Calculated properties

BeSe (F-43m); DFT (r2SCAN) (remark: a coarse k-mesh leaves it low); electronic permittivity 5.5; vs observed: electronic permittivity = 6.1
Ca3SnO(110) on Ba2ZnSb2(010); r2SCAN+rVV10 with HSE06 band edges; valence offset (film less substrate) 0.90 eV; conduction offset (film less substrate) 0.53 eV
SiO2(101) (P41212) on Ca2PI(0001); r2SCAN+rVV10 with HSE06 band edges; valence offset (film less substrate) -4.30 eV; conduction offset (film less substrate) 0.93 eV
TiSi2(021) (Cmcm)/MoO3(100) interface; r2SCAN+rVV10 (remark: this method failed a lab check: work of separation); work of separation 1.75 J/m²